Simulation summary

With r2SCAN, we obtain for AgPO$_4$ (space group C2/c) a volume of 13.7 Å^3/atom.

Calculations on YBi$_2$O$_4$I (space group P4/mmm) with r2SCAN yield a volume of 18.5 Å^3/atom. Measurements on YBi2O4I (P4/mmm) find a volume of 18.14 Å³/atom (diffraction).

Calculations on CsLi$_2$Cl$_3$ (space group Pbcn) with r2SCAN+rVV10 yield a volume of 25.2 Å^3/atom.

Calculations on La2NiTiO6 (space group P21/c) with r2SCAN+U yield a volume of 12.2 Å^3/atom.

Calculations on Cu2HgSiSeS3 (space group Cm) with r2SCAN yield a volume of 20.0 Å^3/atom.